Computed values

Within PBEsol, GaN (remark: without LO-TO splitting) is found to have an ω_max(Γ) of 678 cm^-1. Measurements on it find a highest zone-centre phonon of 692 cm⁻¹ (300 K, inelastic x-ray scattering).
Within PBEsol, Al3P2As (Imm2) is found to have a harmonic average of the effective mass of holes over crystal directions of 0.348 m_e, an arithmetic mean of the Voigt and Reuss shear moduli of 43.81 GPa, an E_VRH of 111.5 GPa, a Poisson's ratio (Hill) of 0.273 and an empirically estimated Vickers hardness of 6.616 GPa.
AgCdAsO₄ (I-4, no. 82) (same cell size and shape as AgZnAsO₄) was studied in r²SCAN, where its computed min. direct gap equals 1.589 eV.
Within PBEsol, MoCu2 (Fd-3m) is found to have an average DOS within approximately ±0.2 eV of the Fermi level of 0.851 states/eV per atom and a free-carrier plasma energy averaged over all directions of 4.210 eV.